Crystal  Symmetry  Case  Theory  Remark  Result  experimental value
2H-Si  -  +3% isotropic strain within the (0001) plane  LDA  without LO-TO splitting  highest optical phonon frequency at Γ 501 cm^-1  unstrained Si (4-layer polytype, P63/mmc): highest zone-centre phonon = 516 cm⁻¹ (powder, Raman at room temperature)
barium tantalum titanium oxide (Ba<sub>3</sub>TaTi<sub>2</sub>O<sub>9</sub>)  P4/mmm  uniaxial strain ε = -4.5% along [100]  revPBE  -  largest atomic spin magnetic moment 0.002 Bohr magnetons  -
Cd3SSeTe  Cm, #8  ordered, space group Cm, 57% unlike pairs  PET-OMat-S (machine-learned potential)  -  ΔE<sub>f</sub> -0.56 eV atom⁻¹  -
ScAlO3 perovskite  Pnma  +1.2% biaxial strain in the (001) plane  SCAN  -  calculated direct gap E<sub>g</sub>,dir 5.255 eV  -
intermetallic WAl<sub>2</sub>  Fm-3m  -  SevenNet-l3i5 (machine-learned potential)  -  ΔE<sub>f</sub> 0.79 eV atom⁻¹  -
hafnium tungsten nitride (Hf<sub>2</sub>W<sub>3</sub>N<sub>5</sub>)  I4/mmm  -  PBE  -  ΔE<sub>f</sub> -0.59 eV atom⁻¹  -
lanthanum titanium ruthenium oxide (La<sub>2</sub>TiRuO<sub>6</sub>)  P4/mmm  -  PET-OMat-S (machine-learned potential)  without LO-TO splitting  highest optical phonon frequency at Γ 754 cm^-1  -
Sn3STe2  P-3m1  +2% uniaxial strain along [0001]  PBE0  -  calculated energy gap 0.00 eV  -